formula & space group & system & expt. & functional & K0 [GPa] \\
\hline
tetragonal Ta2AgAl5 & P4/mmm & - & - & PBEsol & 137 \\
trigonal TaNbCN & P3m1 & - & - & MACE-MPA-0 (machine-learned potential) & 330 \\
rock-salt rubidium fluoride & - & at p = 2 GPa & RbF (NaCl structure, Fm-3m) at ambient pressure: bulk modulus 26.2 GPa (298 K, adiabatic) & PBEsol & 39 \\
CaCu5-type YCu5 & P6/mmm & - & - & PET-OMAD-S (machine-learned potential) & 113 \\
tetragonal YScNi2Bi2 & P-4m2 & - & - & PBEsol & 94 \\
rock-salt CaO & Fm-3m & - & bulk modulus 112 GPa (piston displacement) & PBE & 106 \\
tetragonal CaZnSbF & P4/nmm & - & - & PET-OMAD-S (machine-learned potential) & 51 \\
PdAuSnSb & P3m1 & - & - & PBEsol & 106 \\
BeZnTe2 & P-4m2 & - & - & PBEsol & 55 \\
zinc-blende aluminum monophosphide & - & -1.5% isotropic strain within the (001) plane & unstrained AlP (F-43m): bulk modulus 95 GPa & PBEsol & 92 \\
tetragonal In2AlP2Sb & I-4m2 & - & - & PBEsol & 62 \\
HfScB4 & Pmmm & - & - & PBEsol & 233 \\
Al2PN & P-4m2 & - & - & PBEsol & 125 \\
zinc-blende mercury(II) selenide & - & - & bulk modulus 51.66 GPa (ultrasonic elastic constants) & PBEsol & 51 \\
WMoC & I-4m2 & - & - & SevenNet-l3i5 (machine-learned potential) & 236 \\
tetragonal Hf2CuAl & P4/mmm & - & - & PET-OMat-S (machine-learned potential) & 116 \\